Within optB88-vdW, TaW₂MoS₈ (P3m1, no. 156) is found to have a ΔH_f of -1.11 eV/atom. Within GGA-PBEsol, Mg2Cu3Au (R-3m) (remark: doubtful: it includes the strain energy of another functional's geometry) is found to have a ΔH_f of -0.23 eV/atom. In₂Ge₂O₇ (Fd3̄m, no. 227) (at 6 GPa) was studied in GGA-PBEsol, where its theoretical minimum direct band gap equals 1.623 eV. When In2Ge2O7 (C2/m) at ambient pressure is measured, the band gap is 4.43 eV. PbSnO₃ (Amm2, no. 38) was studied in SevenNet-0 (machine-learned potential), where its V/N equals 14.3 Å³ per atom. In experiments on PbSnO3 (Fd-3m), the volume is 15.39 Å³/atom (diffraction).